Computed values

compound	symmetry	system	functional	remark	result	expt.
LuScO<sub>3</sub>	R3m	+3% uniaxial strain along [0001]	rev-vdW-DF2	-	strain energy per atom 6.672 meV/atom; uniaxial stress σ (positive in tension) 5.321 GPa	-
Ga4TeSe3	P3m1	-2% biaxial strain in the (0001) plane	GW (G0W0@PBE)	-	theoretical lowest direct band-gap energy E<sub>dir</sub> 1.559 eV	-
AuCu<sub>2</sub>Sn	Amm2	-	DFT (PBE)	-	length of lattice vector a 4.354 angstrom; cell length b 5.946 angstrom; c-axis lattice parameter 10.24 angstrom; D<sub>calc</sub> 11.10 g/cm^3; mean nearest-neighbour (NN) spacing 2.714 angstrom; shortest Sn–neighbor distance in the first coordination shell 2.775 angstrom	-
Ni2GeSi	Pmc21	-	DFT-LDA	-	DOS near E<sub>F</sub> (about ±0.2 eV) 0.283 states/eV per atom	-
Mg<sub>3</sub>Zn<sub>3</sub>S<sub>5</sub>Se	P3m1	-2.25% uniaxial strain along [11-20]	r2SCAN meta-GGA	-	theoretical lowest direct band-gap energy E<sub>dir</sub> 2.308 eV	-
Ba<sub>3</sub>ZrSn<sub>2</sub>O<sub>9</sub>	P4/mmm	+1.2% biaxial strain in the (001) plane	DFT (PBE)	-	static ε<sub>r</sub> 37	-
Ti<sub>2</sub>ZrNbGe<sub>2</sub>Si<sub>6</sub>	C222	+0.8% biaxial strain in the (010) plane	r2SCAN meta-GGA	-	theoretical electronic band gap 0.0 eV	-
FePb<sub>2</sub>SbO<sub>6</sub>	P4/mmm	at 4 GPa	r2SCAN meta-GGA	-	cell volume per atom 13 Å3/atom	-
SrMgHfTiO6	Pmmm	-	MACE-MPA-0 (machine-learned potential)	-	cell volume per atom 13 Å3/atom	-
ScInAlN<sub>3</sub>	P3m1	-4.5% uniaxial strain along [1-100], other dimensions held	PET-OMAD-S (machine-learned potential)	-	strain energy per atom 29.60 meV/atom; uniaxial stress σ (positive in tension) -20.92 GPa	-
TiWAl<sub>6</sub>	P4/mmm	-	r2SCAN meta-GGA	-	DOS near E<sub>F</sub> (about ±0.2 eV) 0.256 states/eV per atom; Voigt–Reuss–Hill shear modulus 106.2 GPa; Hill-averaged Young's modulus 253.2 GPa; elastic modulus C<sub>11</sub> 239.6 GPa; elastic modulus C<sub>12</sub> 118.0 GPa; elastic modulus C<sub>13</sub> 57.46 GPa	-
KMnSi<sub>2</sub>O<sub>6</sub>	C2/c	-	PBE+U	-	length of lattice vector a 10.05 angstrom; cell length b 9.302 angstrom; c-axis lattice parameter 5.367 angstrom; conventional-cell β 106.3 deg	-
PdCo	R-3m	-0.75% biaxial strain in the (0001) plane	MACE-MPA-0 (machine-learned potential)	not the ground state	cell volume per atom 13 Å3/atom	-
Zn2InAl3O8	R-3m	at 4 GPa	r²SCAN+D3(BJ)	-	electron band mass 0.34 m₀	-
GaAlNP	P3m1	+3% uniaxial strain along [0001]	DFT-LDA	-	lowest q = 0 optical phonon frequency ν<sub>opt</sub> (minus sign if imaginary) 123.1 1/cm	-
Sn3Zn3As4	P-42m	at 1 GPa	DFT (PBE)	-	length of lattice vector a 6.410 angstrom; c-axis lattice parameter 6.336 angstrom; D<sub>calc</sub> 5.434 g/cm^3; mean nearest-neighbour (NN) spacing 2.693 angstrom; shortest Zn–neighbor distance in the first coordination shell 2.573 angstrom; largest Zn–ligand distance in the first coordination shell 2.620 angstrom	-
Al4PAs3	I-42m	-	DFT (PBE)	-	E<sub>form</sub> -0.5 eV per atom	-
Na<sub>2</sub>ZnSi<sub>2</sub>O<sub>6</sub>	Fdd2	+2.25% uniaxial strain along [010]	DFT (PBE)	-	largest Zn–ligand distance in the first coordination shell 1.992 angstrom; mean transverse normal strain -0.742 %	-
Al4TeSeS2	Pm	-	DFT-LDA	-	aggregate shear-wave velocity V<sub>S</sub> 2.055 km s⁻¹; elastic-constant Debye temperature T<sub>D</sub> 234.7 K	-
Ru<sub>9</sub>Rh	P-6m2	-	GFN1-xTB (tight binding)	-	cell volume per atom 14 Å3/atom	-
Zr<sub>12</sub>MnCoTe<sub>4</sub>	P-62m	-	SevenNet-0 (machine-learned potential)	-	lowest q = 0 optical phonon frequency ν<sub>opt</sub> (minus sign if imaginary) 43.18 1/cm	-
ThCo<sub>2</sub>Sn<sub>2</sub>	P4/nmm	spins alternating (100) planes	DFT (PBEsol)	-	DOS near E<sub>F</sub> (about ±0.2 eV) 1.093 states/eV per atom; maximum site-projected spin moment 0.000 μB; ΔE vs. the FM-initialized calculation 20.71 meV per Co atom	-
LuAuGe	P63mc	-	AM05	doubtful	DOS near E<sub>F</sub> (about ±0.2 eV) 0.143 states/eV per atom	-
cubic diamond (C)	-	-	GFN1-xTB (tight binding)	-	bulk modulus B<sub>0</sub> 530 GPa	bulk modulus 442 GPa (diamond, ultrasonic measurement)
Sr2NbZrO6	P4/mmm	-	SevenNet-l3i5 (machine-learned potential)	-	elastic modulus C<sub>44</sub> 48.09 GPa	-
Nb4Al3C6	P63/mmc	-	MACE-MPA-0 (machine-learned potential)	-	E<sub>form</sub> -0.4 eV per atom	-
Cu3AsSe4	I-42m	-0.75% biaxial strain in the (100) plane	PW91	-	DOS near E<sub>F</sub> (about ±0.2 eV) 0.420 states/eV per atom	-
Fe<sub>2</sub>CoNi	P2/m	-1.6% biaxial strain in the (100) plane	DFT (PBE)	-	length of lattice vector a 2.472 angstrom; cell length b 3.921 angstrom; c-axis lattice parameter 4.666 angstrom; D<sub>calc</sub> 8.536 g/cm^3; mean nearest-neighbour (NN) spacing 2.406 angstrom; shortest Co–neighbor distance in the first coordination shell 2.398 angstrom	-
Ni<sub>4</sub>Cd<sub>2</sub>Si<sub>7</sub>	C2/m	-	DFT (PBE)	-	length of lattice vector a 13.05 angstrom; cell length b 3.836 angstrom; c-axis lattice parameter 8.203 angstrom; conventional-cell β 110.9 deg	-
ordered Sn<sub>0.5</sub>Ge<sub>0.5</sub>Te	Imma	-	PET-OMAD-S (machine-learned potential)	-	cell volume per atom 28 Å3/atom	-
Sr2ZrRuO6	I4/m	-	DFT (PBE)	-	E<sub>form</sub> -2.6 eV per atom	-
PtLiSb3	I4mm	-	r²SCAN+SOC	-	DOS near E<sub>F</sub> (about ±0.2 eV) 0.466 states/eV per atom	-